Crystal & Symmetry & Case & measured & Functional & Remark & Result \\
\hline
monoclinic Ga$_7$AlSb$_2$PAs$_5$ & Pm & - & - & r2SCAN & - & directional harmonic mean hole mass ⟨1/m$_h$*⟩⁻¹ 0.130 m_0 \\
TiSn$_2$Se$_6$ & - & two-dimensional crystal & - & RPBE & - & WF 5.63 eV \\
orthorhombic Sn$_2$GeSiO$_8$ & Cmm2 & neutral O-site vacancy (V$_\text{O}$) (site 2 of 4), 24-atom cell & - & PBE & - & max. displacement of host atoms 0.611 Å \\
cubic Fe (0 0 1) surface & Fm-3m & 8.5 Å film & Fe (phase not stated): mean surface energy 2.08 J/m² (at melting point) & EAM (force field) & - & surface energy σ 1.57 J/m2 \\
monoclinic In$_2$AlGa$_3$As$_6$ & C2 & - & - & PET-MAD-S 1.6 (machine-learned potential) & - & cell volume per atom 24.6 A^3/atom \\
cubic SiSn (1 1 0) surface & F-43m & 8.6 Å film, hydrogen-capped & - & PBEsol & - & conduction band minimum below the vacuum level 3.49 eV \\
rhombohedral InGaTe$_2$ & R-3m & neutral In-site vacancy (V$_\text{In}$), 28-atom cell, from the pure elements & - & PBEsol+D3(BJ) & doubtful: it includes the strain energy of another functional's geometry & formation energy E$_f$ 0.59 eV \\
WC-type NbN & P-6m2 & - & volume 10.44 Å³/atom (diffraction) & PET-OMAD-S (machine-learned potential) & - & cell volume per atom 10.7 A^3/atom \\
IrCoAl$_2$ & - & slab model of the (110) surface, about 8 Å thick, with Ag for the outermost Al & - & LDA & - & mean density of states in a window of roughly ±0.2 eV centred on E$_F$ 1.082 states/eV per atom; spin polarisation in the vicinity of the Fermi level -36.77 %; largest atomic spin magnetic moment 1.217 μB \\
Ni3Sn-type Mg$_3$Cd & - & - & - & PBE & - & mean density of states in a window of roughly ±0.2 eV centred on E$_F$ 0.316 states/eV per atom \\
orthorhombic Ta$_2$F & Fmmm & - & - & r2SCAN & - & mean density of states in a window of roughly ±0.4 eV centred on E$_F$ 0.607 states/eV per atom \\
orthorhombic Si$_3$Ge$_2$Sn (0 1 0) surface & Imm2 & 6.0 Å film, hydrogen-capped & - & HSE06@PBE & - & calculated band gap 1.75 eV \\
monoclinic AlB$_4$P$_5$ & Cm & neutral P-site vacancy (V$_\text{P}$) (site 4 of 5), 30-atom cell & - & PBE & - & calculated largest E$_g$ near the Fermi energy 0.271 eV; calculated E$_{LUMO}$ − E$_{HOMO}$ 0.000 eV \\
cubic RuCoAl$_2$ & Fm-3m & Cu replacing Ru (Cu$_\text{Ru}$), 1 in 8 & - & PBE & - & unit cell dimension a 5.866 Å; mean distance between the dopant and its 8 nearest neighbours 2.572 Å; volume change per atom -0.211 % \\
RhAl3 & P4/mmm & (110) surface, 10.1 Å film & - & LDA & - & WF 4.70 eV \\
hexagonal NbWS$_2$Se$_2$ & P-6m2 & neutral Nb-site vacancy (V$_\text{Nb}$), 24-atom cell, from the pure elements & - & PBE & doubtful: it includes the strain energy of another functional's geometry & formation energy E$_f$ 3.50 eV \\
rhombohedral CaAl$_2$SnO$_6$ & R-3 & - & - & SevenNet-0 (machine-learned potential) & - & c$_{44}$ 33.56 GPa; highest Gamma-point phonon wavenumber of the calculated cell 616.7 cm-1; Hill-averaged Poisson ratio 0.279; isotropic aggregate V$_P$ 6.914 km/s; aggregate shear-wave velocity V$_S$ 3.827 km/s; θ$_D$ from elastic constants 543.8 K \\
Cd10Hg2SeSTe10 & P1 & - & - & LDA & doubtful: it includes the strain energy of another functional's geometry & E$_f$ -0.35 eV per atom \\
tetragonal WGeSi (1 1 0) surface & I4mm & 6.9 Å film & - & PBE & doubtful: it includes the strain energy of another functional's geometry & surface energy σ 1.90 J/m2 \\
AlAs & - & - & longitudinal speed of sound 5.7 km/s (approximate, derived from GaAs/AlAs superlattice line frequencies with elastic model, along growth axis, Raman folded acoustic phonons), Debye temperature 417 K (sphalerite) & PET-MAD-S 1.6+D3(BJ) (machine-learned potential) & - & isotropic aggregate V$_P$ 5.742 km/s; aggregate shear-wave velocity V$_S$ 3.269 km/s; θ$_D$ from elastic constants 382.7 K \\
orthorhombic HfZrO$_4$ & Pban & In replacing Hf (In$_\text{Hf}$), 1 in 4 & - & r2SCAN & - & net magnetic moment of the simulation cell (spin only) 1 μB; largest atomic spin magnetic moment 0.070 μB \\
MgCdHgTe3 & C222 & - & - & PBEsol & - & effective mass of electrons 0.06 m_0 \\
karelianite (V$_2$O$_3$) & - & (0001) surface, 4.8 Å film & - & WC & - & mean density of states in a window of roughly ±0.2 eV centred on E$_F$ 0.645 states/eV per atom; spin polarisation in the vicinity of the Fermi level 98.94 %; largest atomic spin magnetic moment 2.176 μB \\
In3Al2P2As3 & R3m & (11-20) surface, 8.3 Å film & - & r2SCAN & - & conduction band minimum below the vacuum level 3.89 eV \\
orthorhombic TlTaS$_3$ (0 1 0) surface & Pnma & 7.1 Å film & - & PBEsol & doubtful: it includes the strain energy of another functional's geometry & surface energy σ 0.30 J/m2 \\
Pd3PtGe2Si2 & Pm & - & - & PBEsol & - & cell volume per atom 15.3 A^3/atom \\
t-LaVO$_4$ (1 1 0) surface & - & 7.9 Å film & bulk LaVO4 (monoclinic monazite, P21/c): band gap 3.5 eV (powder) & PBEsol & - & calculated band gap 2.91 eV \\
tetragonal SiO$_2$ & I4$_1$/amd & neutral O-site vacancy (V$_\text{O}$), 30-atom cell, Si-rich & - & MACE-MPA-0+D3(BJ) (machine-learned potential) & - & formation energy E$_f$ 3.72 eV \\
Sr2HfTiO6 & Fm-3m & - & - & PW91 & - & cell volume per atom 13.2 A^3/atom \\
beta-Sn$_3$N$_4$ (0001) surface & P6$_3$/m & 3.5 Å film & - & PBE & - & average nearest-neighbour interatomic distance 2.037 Å; z$_{max}$ − z$_{min}$ of the slab's atomic positions 3.034 Å; min. internuclear distance 2.023 Å \\
L12 Fe$_3$Ga (1 1 1) surface & Pm-3m & 4.2 Å film & - & PBE & - & surface energy σ 1.79 J/m2 \\
tetragonal BaTiO$_3$ & P4mm & neutral Ba-site vacancy (V$_\text{Ba}$), 30-atom cell & - & rSCAN & - & largest atomic spin magnetic moment 0.233 μB \\